Calculated properties

trigonal strontium digermanide | HSE06+D3 | atomic volume 24 Å3/atom [experiment: volume 25.11 Å³/atom (diffraction)]